Compound; Symmetry; System; Theory; Remark; Result; measured
PtNi₂Ga; I-4m2; (1 0 0) slab, 3.7 Å thick layer; HISS; doubtful: it includes the strain energy of another functional's geometry; surface energy 2.04 J/m^2; -
MgAg₂GeSe₄; I-4; Na on the Ag site (site 2 of 2), 1 in every 8 substituted; HSE; -; "calculated maximum bandgap in the neighbourhood of the Fermi energy 1.732 eV; calculated electronic gap between occupied and empty levels 1.732 eV"; -
Y2Au2Zn2Hg; C2/m; -; LDA; -; density of states within about 0.4 eV of the Fermi energy 0.548 states/eV per atom; -
TaTiCo₄Al₁₀; C2/m; -; GGA-PBEsol; -; formation energy -0.17 eV/atom; -
ScTaCo₂Bi₂; Pmn2₁; -; HSE; -; calculated lowest direct bandgap 1.105 eV; -
AgCuFe₂O₄; P-6m2; Au on the Ag site, 1 in every 4 substituted; HISS; -; "calculated maximum bandgap in the neighbourhood of the Fermi energy 2.244 eV; calculated electronic gap between occupied and empty levels 2.244 eV; total spin moment ms of the cell 40 μB; maximum site-projected spin moment 4.241 μB"; -
FeNiSnO4; Imma; neutral Ni-on-Sn antisite, 28-atom cell; HSE; doubtful: the run may have ended in a false, metastable or unconverged electronic or spin state; total spin moment ms of the cell 12 μB; -
CaNi₄Ge₆; I-42m; -; BLYP; doubtful: it includes the strain energy of another functional's geometry; formation energy -0.14 eV/atom; -
Hf₃AlN; Cmcm; Ag on the Hf site (14-fold site), 1 in every 18 substituted; HSE; doubtful: it includes the strain energy of another functional's geometry; substitutional energy 2.88 eV; -
TlInBr₃; R3; Hg on the In site (site 2 of 2), 1 in every 6 substituted; GGA-PBEsol; doubtful: the moment doesn't fit the electron count, so bands are partly filled on this k-mesh; "total spin moment ms of the cell 0.555 μB; maximum site-projected spin moment 0.092 μB"; -
Ti₅Ru; P6₃/mmc; (10-10) slab, 14.1 Å thick layer; GGA-PBEsol; -; surface energy 1.82 J/m^2; -
TlSe-type KInS₂; -; -; PET-OMAD-S (machine-learned potential); without LO-TO splitting; highest Γ-point phonon frequency 333 cm-1; -
BeSe; P-3m1; As on the Se site, 1 in every 18 substituted; rMS-RPBEl; doubtful: the moment doesn't fit the electron count, so bands are partly filled on this k-mesh; "calculated maximum bandgap in the neighbourhood of the Fermi energy 2.770 eV; calculated electronic gap between occupied and empty levels 0.000 eV"; undoped BeSe (F-43m): band gap 4.0 eV
CaPdZn₂Ge; C2; Al on the Zn site (5-fold site), 1 in every 10 substituted; r²SCAN; -; "a 5.934 Å; lattice constant b 10.57 Å; lattice parameter c 4.162 Å; mean distance between the dopant and its 5 nearest neighbours 2.508 Å; change in average atomic volume -0.004 %"; -
Hf₄P₃O; Cmmm; -; GGA-PBEsol; -; density of states within about 0.4 eV of the Fermi energy 0.485 states/eV per atom; -
Sc₄In₂O; I4/mmm; (0 0 1) slab, 7.5 Å thick layer; r²SCAN; -; work function Φ 3.67 eV; -
MnCo₃Ga₄; P4/mmm; Fe on the Co site (8-fold site), 1 in every 12 substituted; r²SCAN; doubtful; "density of states within about 0.4 eV of the Fermi energy 0.443 states/eV per atom; spin polarisation in the vicinity of the Fermi level -12.36 %; total spin moment ms of the cell 8.403 μB; maximum site-projected spin moment 3.301 μB"; -
ScBiO₄; P2/c; (0 0 1) slab, 10.6 Å thick layer; HSE; -; ionization potential (IP) 8.01 eV; -
SrCa₃Al₄O₁₀; P1; -; HSE; -; atomic volume 11.6 Å^3/atom; -
Ti3MoC4; I4/mmm; -; PET-OMat-S (machine-learned potential); -; formation energy -0.71 eV/atom; -
ordered Cd₀.₄Zn₀.₆Te; R3m; As on the Te site (site 4 of 5), 1 in every 20 substituted; r²SCAN; -; "a 4.407 Å; lattice parameter c 54.83 Å; mean distance between the dopant and its 4 nearest neighbours 2.434 Å; change in average atomic volume -1.380 %"; -
Zr₄Ag; I4/m; (1 0 1) slab, 7.1 Å thick layer; BEEF-vdW; -; density of states within about 0.2 eV of the Fermi energy 1.301 states/eV per atom; -
ordered CdSe₀.₂Te₀.₈; Cm; I on the Te site (site 2 of 2), 1 in every 12 substituted; HSE; -; "calculated maximum bandgap in the neighbourhood of the Fermi energy 1.288 eV; calculated electronic gap between occupied and empty levels 0.000 eV"; undoped CdSe0.2Te0.8 (alloy, F-43m): band gap 1.43 eV (photoluminescence)
RbGeF₂Cl; P2₁/m; (0 1 0) slab, 12.0 Å thick layer; HISS; -; ionization potential (IP) 6.94 eV; -